First-principles data

- Gd₂CdSe₄ (Fd3̄m, No. 227): DFT (r2SCAN) cell volume per atom 29.5 Å^3/atom
- Sc₆Co₂Ge (P6̄2m, No. 189): DFT (r2SCAN) cell volume per atom 19.7 Å^3/atom
- CaFeC (P4/nmm, No. 129): r²SCAN+rVV10 cell volume per atom 16.0 Å^3/atom
- LaP₃O₉·3H₂O (P6̄, No. 174): r²SCAN+rVV10 shear elastic modulus 28 GPa, Young's modulus (Y) 70 GPa
- γ-sodium tetrafluoroberyllate (Pnma, No. 62): DFT (r2SCAN) net spin moment 0.00 μ_B/atom
- full-Heusler ScAu₂Al(211) surface: DFT (r2SCAN) surface energy σ 1.22 J/m2
- In₃AlN₄ (I4̄2m, No. 121): DFT (r2SCAN) D_calc 6.29 g/cm³, energy above the convex hull of competing phases 36 meV/atom, E_coh per atom 4.19 eV atom⁻¹
- YF₃ (yttrium fluoride) (Pm3̄m, No. 221): r²SCAN+rVV10 cell volume per atom 20.5 Å^3/atom [expt.: YF3 (Pnma): volume = 11.96 Å³/atom (diffraction)]
- ZrTi₂H₄ (I4₁/a, No. 88): the RPA on formation and cohesion (on r²SCAN's orbitals) cohesive energy in the random-phase approximation 3.91 eV atom⁻¹
- NiRhAl2 (P4/mmm): DFT (r2SCAN) net spin moment 0.00 μ_B/atom
- C20H4B2F10 (P-1), (010) surface: r²SCAN+rVV10 surface energy σ 0.12 J/m2
- Zr2MnFe3 (P63/mmc), (10-10) surface: DFT (r2SCAN) surface energy σ 2.26 J/m2